## Mo<sub>2</sub>CrTiN<sub>4</sub> (P-3m1, No. 164)
HSE12s results
density of states within about 0.2 eV of the Fermi energy: 0.217 states/eV per atom
Voigt–Reuss–Hill shear modulus: 228.6 GPa
E<sub>VRH</sub>: 560.8 GPa
elastic stiffness c11: 622.4 GPa
elastic stiffness c12: 223.1 GPa
elastic stiffness c13: 145.2 GPa

## ordered BaCaZn<sub>0.5</sub>Cd<sub>0.5</sub> (Amm2, No. 38)
r2SCAN-L results
remark: doubtful: it includes the strain energy of another functional's geometry
E<sub>f</sub>: -0.2 eV/atom

## SrCaS4 (P4/nbm)
PET-OMAD-S (machine-learned potential) results
Voigt–Reuss–Hill shear modulus: 33.64 GPa
E<sub>VRH</sub>: 84.00 GPa
elastic stiffness c11: 92.48 GPa
elastic stiffness c12: 54.59 GPa
elastic stiffness c13: 28.18 GPa
elastic stiffness c33: 96.71 GPa

## ZnY<sub>2</sub>GeN<sub>4</sub> (I-42m, No. 121)
SevenNet-0 (machine-learned potential) results
E<sub>f</sub>: -0.8 eV/atom

## ZnInAsTe (R3m)
PBEsol results
E<sub>f</sub>: -0.3 eV/atom

## SnPbAs2 (R3m)
LDA results
remark: without LO-TO splitting
highest-frequency Γ mode without LO–TO splitting: 154 cm-1

## KMnBiCl<sub>6</sub> (P312, No. 149)
PBEsol results
remark: doubtful
reciprocal of the direction-averaged inverse hole effective mass: 3.649 m₀

## Rb4AuI2Cl (Imma)
PET-OMat-S (machine-learned potential) results
Voigt–Reuss–Hill shear modulus: 5.00 GPa
E<sub>VRH</sub>: 12.72 GPa
max. Γ phonon freq. (computed cell): 94.23 cm-1
total energy with respect to the P2/m-ordered phase: 2.371 meV atom⁻¹
Poisson's ratio (Voigt–Reuss–Hill average): 0.271
aggregate compressional wave velocity V<sub>P</sub>: 2.088 km s⁻¹

## Z phase (NbCrN), +0.5% uniaxial strain along [110]
rMS-RPBEl results
cell volume per atom: 11 Å3/atom
observed: unstrained NbCrN (P4/nmm): volume 11.36 Å³/atom (diffraction)

## Zr<sub>6</sub>Zn<sub>7</sub> (R-3m, No. 166)
LDA results
remark: doubtful: it includes the strain energy of another functional's geometry
E<sub>f</sub>: -0.3 eV/atom

## BaCaSnAs2 (Cmc21)
PET-MAD-S 1.6 (machine-learned potential) results
cell volume per atom: 31 Å3/atom

## BaCaTi2O6 (Amm2), -1.5% biaxial strain in the (010) plane
r2SCAN results
reciprocal of the direction-averaged inverse hole effective mass: 1.253 m₀
elastic strain energy: 6.377 meV atom⁻¹
average in-plane stress (tensile positive): -5.395 GPa

## PdAu4Ag3 (I4/mmm)
HSE06 results
cell volume per atom: 17 Å3/atom

## cadmium titanium oxide (Pnma, No. 62), +0.8% uniaxial strain along [001]
r2SCAN results
median energy of optical excitations: 5.503 eV
elastic strain energy: 0.506 meV atom⁻¹
uniaxial tensile stress (negative in compression): 2.025 GPa

## Ti<sub>3</sub>C<sub>2</sub>N (Immm, No. 71)
PET-OMat-S (machine-learned potential) results
bulk modulus K: 248 GPa

## Al<sub>2</sub>SiSe (I-42d, No. 122), at 4 GPa
PBEsol results
calculated minimum direct band gap: 1.141 eV